- V₂SrO₅ (Pmmn, no. 59): r2SCAN+DMFT at 600 K with no U on the anions, paramagnetic, at long wavelengths long-wavelength refractive index from DMFT 2.25
- NiO (Fm-3m): r2SCAN+DMFT at 600 K with no U on the anions, paramagnetic, at long wavelengths long-wavelength refractive index from DMFT 1.977; vs observed: refractive index 2.33 (298 K, in the visible)
- MnMgSe₂ (P4̄m2, no. 115): r2SCAN+DMFT at 600 K with no U on the anions, paramagnetic, at long wavelengths long-wavelength refractive index from DMFT 2.13
- cobalt metaphosphate (C2/c, no. 15): PBEsol+DMFT at 600 K with no U on the anions, paramagnetic, at long wavelengths long-wavelength refractive index from DMFT 1.70
- TbNiSO₇H₃ (Pnma, no. 62): r2SCAN+DMFT at 600 K with no U on the anions, paramagnetic, at long wavelengths long-wavelength refractive index from DMFT 1.726
- InMnSiO₅ (Pnnm, no. 58): PBEsol+DMFT at 600 K with no U on the anions, paramagnetic, at long wavelengths long-wavelength refractive index from DMFT 1.877
- NiGeTeO₆ (P3̄1c, no. 163): r2SCAN+DMFT at 600 K with no U on the anions, paramagnetic, at long wavelengths long-wavelength refractive index from DMFT 2.03
- LiCa3OsO6 (R-3c), double counting: following, kelvin: 600, wavelength: 200: r2SCAN+DMFT at 600 K with no U on the anions, paramagnetic, at long wavelengths long-wavelength refractive index from DMFT 2.66
- wurtzite cobalt(II) oxide (P6₃mc, no. 186): PBEsol+DMFT at 600 K with no U on the anions, paramagnetic, at long wavelengths long-wavelength refractive index from DMFT 1.946; vs observed: CoO (B1, Fm-3m): refractive index 2.33 (at 589 nm)
- LiNbO3-type ScFeO₃ (R3c, no. 161): PBEsol+DMFT at 600 K with no U on the anions, paramagnetic, at long wavelengths long-wavelength refractive index from DMFT 2.10
- VZrO₄ (C2/m, no. 12), double counting: following, bands: r2scan, kelvin: 600, wavelength: 633: r2SCAN+DMFT at 600 K with no U on the anions, paramagnetic, at long wavelengths long-wavelength refractive index from DMFT 2.31
- RhSbO4 (I41md): r2SCAN+DMFT at 600 K with no U on the anions, paramagnetic, at long wavelengths long-wavelength refractive index from DMFT 2.52
- Ni₄MgO₈ (R3̄m, no. 166): r2SCAN+DMFT at 600 K with no U on the anions, paramagnetic, at long wavelengths long-wavelength refractive index from DMFT 3.06
- FeYBa₂O₅ (P2₁/c, no. 14): PBEsol+DMFT at 600 K with no U on the anions, paramagnetic, at long wavelengths long-wavelength refractive index from DMFT 2.048
- MnNi₃Nd₄O₁₂ (P1̄, no. 2): r2SCAN+DMFT at 600 K with no U on the anions, paramagnetic, at long wavelengths long-wavelength refractive index from DMFT 2.89
- RaCo2(PO4)2 (P-3): PBEsol+DMFT at 600 K with no U on the anions, paramagnetic, at long wavelengths long-wavelength refractive index from DMFT 1.656
- NiAs₂O₄ (P4₂/mbc, no. 135): r2SCAN+DMFT at 600 K with no U on the anions, paramagnetic, at long wavelengths long-wavelength refractive index from DMFT 2.049
- SrZnVP₂O₈ (P1̄, no. 2): r2SCAN+DMFT at 600 K with no U on the anions, paramagnetic, at long wavelengths long-wavelength refractive index from DMFT 1.74
- Fe₂O₄B warwickite (P2₁/c, no. 14): PBEsol+DMFT at 600 K with no U on the anions, paramagnetic, at long wavelengths (remark: with a gap that is probably too wide) long-wavelength refractive index from DMFT 1.83
- pseudobrookite-type iron dititanate: PBEsol+DMFT at 600 K with no U on the anions, paramagnetic, at long wavelengths long-wavelength refractive index from DMFT 2.468
- VTiLiO₄ (P4₃, no. 78), double counting: following, bands: r2scan, kelvin: 600, wavelength: 633: r2SCAN+DMFT at 600 K with no U on the anions, paramagnetic, at long wavelengths long-wavelength refractive index from DMFT 2.436
- V₃K₃O₈ (P3̄m1, no. 164): r2SCAN+DMFT at 600 K with no U on the anions, paramagnetic, at long wavelengths long-wavelength refractive index from DMFT 2.16
- SrLaNiRuO6 (Pc), j: 0.93, double counting: following, bands: r2scan, kelvin: 600, wavelength: 633: r2SCAN+DMFT at 600 K with J = 0.93 eV and no U on the anions, paramagnetic, at long wavelengths long-wavelength refractive index from DMFT 2.501
- Ni2SiO4 (Fd-3m), double counting: following, bands: r2scan, kelvin: 600, wavelength: 633: r2SCAN+DMFT at 600 K with no U on the anions, paramagnetic, at long wavelengths long-wavelength refractive index from DMFT 1.83; vs observed: Ni2SiO4 (orthorhombic, Pnma): refractive index 1.987 (at 589 nm, middle principal value)
- CrMn₂SbO₆ (R3, no. 146), double counting: following, bands: pbesol, kelvin: 600, wavelength: 633: PBEsol+DMFT at 600 K with no U on the anions, paramagnetic, at long wavelengths long-wavelength refractive index from DMFT 2.166
- SnAlMnO₅ (Pnnm, no. 58): PBEsol+DMFT at 600 K with no U on the anions, paramagnetic, at long wavelengths long-wavelength refractive index from DMFT 1.94
- CoTi2O5 (Cmcm): r2SCAN+DMFT at 600 K with no U on the anions, paramagnetic, at long wavelengths long-wavelength refractive index from DMFT 2.273
- VPO₅H (P1̄, no. 2): r2SCAN+DMFT at 600 K with no U on the anions, paramagnetic, at long wavelengths long-wavelength refractive index from DMFT 2.095
- nickel tellurite (Pnma, no. 62): r2SCAN+DMFT at 600 K with no U on the anions, paramagnetic, at long wavelengths long-wavelength refractive index from DMFT 2.289
- jimboite (manganese orthoborate): PBEsol+DMFT at 600 K with no U on the anions, paramagnetic, at long wavelengths long-wavelength refractive index from DMFT 1.794; vs observed: refractive index 1.821 (at 589 nm, greatest principal value)
- NiRuF6 (R-3): r2SCAN+DMFT at 600 K with no U on the anions, paramagnetic, at long wavelengths long-wavelength refractive index from DMFT 1.77
- SrNi₂As₂O₈ (R3̄, no. 148): r2SCAN+DMFT at 600 K with no U on the anions, paramagnetic, at long wavelengths long-wavelength refractive index from DMFT 1.894